Calculated properties

When SiGe5P8 (Pm) (at 2 GPa) is calculated with DFT-r2SCAN, the volume is 22.1 Å^3/atom.
When Ti3TaO8 (P2/m) is calculated with MACE-MPA-0 (machine-learned potential), the volume is 11.1 Å^3/atom.
When Co9Al2Ge (P-3m1) is calculated with DFT-PBEsol, the volume is 10.9 Å^3/atom.
We ran DFT-PBE on AgIn (P-6m2) (+4.5% equibiaxial strain in (0001)) and found that its volume is 22.5 Å^3/atom.
We ran DFT-PBEsol on PdCoSi4 (R-3m) and found that its volume is 14.0 Å^3/atom.
We ran DFT-PBE on BaPbTiSnO6 (F-43m) (under uniaxial strain of -1.2% in the [001] direction) and found that its volume is 13.5 Å^3/atom.
When B2 AgZn is calculated with revTPSS, the volume is 14.8 Å^3/atom. Experimentally, AgZn (Pm-3m) has a volume of 15.72 Å³/atom (diffraction).
We ran DFT-PBEsol on ordered In0.25Ga0.25Al0.5Sb (Cm) (under uniaxial strain of -0.5% in the [001] direction) and found that its volume is 30.1 Å^3/atom.
When L21 ScCu2In is calculated with DFT-PBE, the volume is 16.6 Å^3/atom. Experimentally, it has a volume of 16.09 Å³/atom (diffraction).
When TaVO5 (P2/m) is calculated with DFT-PBEsol, the volume is 12.5 Å^3/atom. In the lab, TaVO5 (Pnma) shows a volume of 16.19 Å³/atom (diffraction).
We ran DFT-PBEsol on ZnHg3SeTe3 (P4/mmm) and found that its volume is 25.2 Å^3/atom.
We ran PET-MAD-S 1.6 (machine-learned potential) on Sr2Bi2O4BrCl (Amm2) (-1.5% biaxial strain in the (001) plane) and found that its volume is 20.4 Å^3/atom.
When Al2CS (P3m1) (-1.6% biaxial strain in the (11-20) plane) is calculated with DFT-PBEsol, the volume is 15.0 Å^3/atom.
When Ru (-2.4% equibiaxial strain in (11-20)) is calculated with MACE-MPA-0 (machine-learned potential), the volume is 13.4 Å^3/atom. In experiments on unstrained Ru (P63/mmc), the volume is 13.57 Å³/atom (diffraction).
We ran PBE+D3(BJ) on 1T-PtSe2 and found that its volume is 19.8 Å^3/atom. In experiments on it, the volume is 20.18 Å³/atom (diffraction).
When W2GeSi3 (Amm2) (+1% uniaxial strain along [100]) is calculated with DFT-PBE, the volume is 14.2 Å^3/atom.